## gamma-GeTe (space group Pnma)
DFT (LDA) results
mean atomic volume: 25.9 Å^3/atom
experiment: GeTe (Fm-3m): volume 27.16 Å³/atom (diffraction)

## In$_3$PSb$_2$ (space group P3m1), using the In$_3$AsSb$_2$ cell parameters
DFT-r2SCAN results
density of electronic states g(E) within roughly 0.2 eV on either side of the Fermi level: 0.035 states/eV per atom

## ScTaO$_4$ (space group Cmmm)
DFT-PBEsol results
remark: without LO-TO splitting
maximum zone-center phonon frequency (no LO-TO splitting): 813 cm⁻¹

## B2 CsH, +0.75% shear deformation between [110] and [001]
DFT-PBE results
total (electronic + ionic) dielectric constant: 18.0

## GaAlAsSb (space group P3m1)
PET-OMAD-S (machine-learned potential) results
remark: without LO-TO splitting
maximum zone-center phonon frequency (no LO-TO splitting): 319 cm⁻¹

## GeSi$_2$O$_6$ (space group C222), P = 6 GPa
DFT-PBE results
mean atomic volume: 14.2 Å^3/atom

## Ru$_2$Cu$_5$Al$_5$ (space group R3)
DFT-PBE results
lattice parameter along the a axis: 4.685 Å
length of lattice vector c: 25.76 Å
crystallographic density D$_x$: 6.661 g/cm^3
mean nearest-neighbor separation: 2.540 Å
minimum first-shell distance around Ru: 2.506 Å
distance from Ru to its farthest first-shell neighbor: 2.788 Å

## W$_4$GeSi$_7$ (space group Pm), +1.8% shear deformation between [100] and [010]
DFT-PBE results
density of electronic states g(E) within roughly 0.4 eV on either side of the Fermi level: 0.155 states/eV per atom
E(ε) − E(0): 2.563 meV/atom
τ: 3.261 GPa

## WMo$_3$Se$_2$Te$_6$ (space group P3m1), +1.5% [0001] uniaxial strain
HSE06@PBE results
calculated electronic band gap: 0.78 eV

## W3Mo3B2P2 (space group Amm2), -1% biaxial strain in the (001) plane
DFT-PBE results
mean atomic volume: 12.9 Å^3/atom

## Ga$_4$Se$_3$S (space group Cm)
DFT (LDA) results
electron effective mass: 0.12 m0

## GeSe, 2D sheet, biaxial strain ε$_∥$ = +1.5%
DFT (LDA) results
conduction band minimum below the vacuum level: 3.70 eV

## NiAg$_2$Hg (space group C2/m), under biaxial strain of +1.6% in the (100) plane
MACE-MPA-0 (machine-learned potential) results
mean atomic volume: 17.3 Å^3/atom

## Mn3FeSi4 (space group R3), +1.5% shear strain between [0001] and [11-20]
DFT-PBE results
density of electronic states g(E) within roughly 0.2 eV on either side of the Fermi level: 0.996 states/eV per atom

## Cd2SeTe (space group R3m)
PET-MAD-S 1.6+D3(BJ) (machine-learned potential) results
formation enthalpy: -0.62 eV per atom

## hexagonal La$_2$O$_2$S, under biaxial strain of -1.2% in the (10-10) plane
DFT-PBEsol results
remark: without LO-TO splitting
maximum zone-center phonon frequency (no LO-TO splitting): 412 cm⁻¹

## SnPt$_2$SSe$_5$, 2D sheet
DFT-PBE results
remark: doubtful
ionization potential (IP): 5.58 eV

## perovskite KCoF$_3$ (space group Pm-3m)
MACE-MPA-0 (machine-learned potential) results
mean atomic volume: 14.3 Å^3/atom
experiment: volume 13.49 Å³/atom (diffraction)

## B$_2$Te$_5$ (space group I4/m)
PET-MAD-S 1.6 (machine-learned potential) results
mean atomic volume: 27.2 Å^3/atom

## chalcopyrite LiInSe$_2$
DFT-PBE results
elastic constant C$_{33}$: 45.94 GPa
elastic constant C$_{44}$: 20.60 GPa
Poisson's ratio (Voigt–Reuss–Hill average): 0.304
longitudinal wave speed c$_L$ in a polycrystal: 3.383 km s⁻¹
aggregate shear-wave velocity V$_S$: 1.796 km s⁻¹
Debye temperature from elastic constants: 199.0 K
experiment: LiInSe2 (Pna21): Debye temperature 265 K (calorimetric, adiabatic microcalorimetry from 2 K)

## InAlO$_3$ (space group R32)
DFT-PBE results
remark: doubtful
hole conductivity effective mass (directional harmonic mean): 1.888 m0

## GaBAsSb (space group P3m1)
MACE-MPA-0 (machine-learned potential) results
remark: doubtful: the cell is unstable against strain in DFT
elastic constant C$_{44}$: 5.88 GPa

## Cu3NbSe2S2 (space group Cmm2), +1% biaxial strain in the (001) plane
DFT-PBEsol results
hole conductivity effective mass (directional harmonic mean): 0.673 m0

## TiWO5 (space group Pm), -3.6% uniaxial strain along [001]
DFT-PBEsol results
E(ε) − E(0): 9.660 meV/atom
σ (uniaxial, tension positive): -7.185 GPa